With r2SCAN meta-GGA, we obtain for a neutral vacancy on the Mn sublattice in MnRu₂Ga₃ (P4/nmm, no. 129) a change of the net moment by a vacancy of 3.49 μB.

With r2SCAN+rVV10, we obtain for CsLi₂TlTiO₄ (P1, no. 1) a bulk modulus of 36 GPa.

Calculations on La₄NiAl (F-43m, no. 216) with r2SCAN meta-GGA yield a largest atomic moment of 0.26 μB, a magnetisation of 0.06 T, a size of the spin polarisation at Fermi level of 6 % and a lead of parallel spins over the best other order of 6.6 meV per magnetic atom.

With r2SCAN meta-GGA, we obtain for Na₆CrO₄(O₂)₂ (Pmn2₁, no. 31) a bulk modulus of 47 GPa.

Calculations on PaMnGe (Pnma, no. 62) with r2SCAN meta-GGA (remark: the magnetic order is undecided) yield a largest atomic moment of 3.23 μB and a lead of parallel spins over the best other order of 4 meV per magnetic atom.

With r2SCAN meta-GGA, we obtain for Zr₁₀ON₁₀ (P3m1, no. 156) a computed band gap of 0.00 eV.

Calculations on the (20-1) surface of Y₄Ga₂O₉ (P2₁/c, no. 14) with r2SCAN meta-GGA yield an adsorption energy of whole H2 in r2SCAN of -0.24 eV.

With HSE06 hybrid DFT, we obtain for zinc titanium nitride (ZnTiN₂) (Pna2₁, no. 33) a computed band gap of 3.60 eV.

With r2SCAN meta-GGA, we obtain for Ta₂CS (P-3m1, no. 164) a bulk modulus of 74 GPa.

Calculations on interstitial He in Al7O9N (C2/m) with SCAN (remark: in a cell of 68 atoms) yield a binding energy of one added He atom of -0.58 eV and a volume that one added He atom takes up of 1.2 Å³.

Calculations on Zr2N2Te (C2/c) (elements: metals) with r2SCAN+rVV10 (remark: another defect is cheaper) yield an energy of the cheapest swap of two unlike atoms of 11.25 eV.

With r2SCAN meta-GGA, we obtain for Sr₁₁CaSi₄Se₁₀ (P2₁/m, no. 11) an energy of formation of -1.89 eV per atom.

With r2SCAN meta-GGA, we obtain for the (0001) surface of Pt2Cu (P-3m1) a surface energy of 1.11 J/m².

With r2SCAN meta-GGA, we obtain for Ba3HfO5 (I4/mcm) a volume of 18.6 Å³ per atom.

In the lab, Al2Te3 (phase not stated) shows a formation enthalpy of -78 kcal/mol, or -0.676 eV/atom (298 K, combustion microbomb calorimetry). With HSE06 hybrid DFT, we obtain for aluminium telluride (Al₂Te₃) (Cmc2₁, no. 36) an energy of formation of -0.56 eV per atom.

With a hybrid's calculation of manganese's light (HSE06 ΔSCF on r2SCAN+U's structure, scaled to measurement), we obtain for Cs₃ZnF₅ (I4/mcm, no. 140) an energy of Mn²⁺'s emission of 1.99 eV.

With r2SCAN+rVV10, we obtain for HfTi₄Re₃Cd₂ (P4mm, no. 99) a volume of 16.9 Å³ per atom.

Calculations on Li3RaBa2Y2BiO9 (C2221) with r2SCAN meta-GGA yield a density of 6.38 g/cm³, an energy above competing phases of 37 meV/atom and a cohesive energy of 5.25 eV/atom.

Calculations on Cu₂ZnSnSeS₃ (P1, no. 1) with r2SCAN meta-GGA yield a bulk modulus of 74 GPa.

Calculations on Cs₂BaZn₄Ga₄Sb₈O₃₂ (P-4, no. 81) with HSE06 hybrid DFT yield a computed least direct gap of 3.49 eV.

Calculations on Ni₇Cu₄Zn (P6₃, no. 173) with r2SCAN meta-GGA yield a density of 9.20 g/cm³, an energy above competing phases of 44 meV/atom, a cohesive energy of 4.13 eV/atom and a states at Fermi level of 0.98 per eV per atom.

Calculations on Sn₂TeI₂ (P2₁/m, no. 11) with r2SCAN+rVV10 yield an energy of formation of -0.41 eV per atom.

With r2SCAN+U, we obtain for Co2Ge3SbO12 (P21) a largest atomic moment of 0.86 μB, a magnetisation of 0.00 T and a lead of parallel spins over the best other order of -7 meV per magnetic atom.

With r2SCAN+rVV10, we obtain for the (010) surface of GdBi₅MnGe₅Te₁₅ (Cm, no. 8) a surface energy of 0.51 J/m².